{"formula": "rock-salt CdS", "case": "2.5 GPa", "experiment": "CdS (F-43m) at ambient pressure: volume 24.81 Å³/atom (diffraction)", "xc": "r2SCANh", "cell volume per atom [Å3/atom]": 19.7}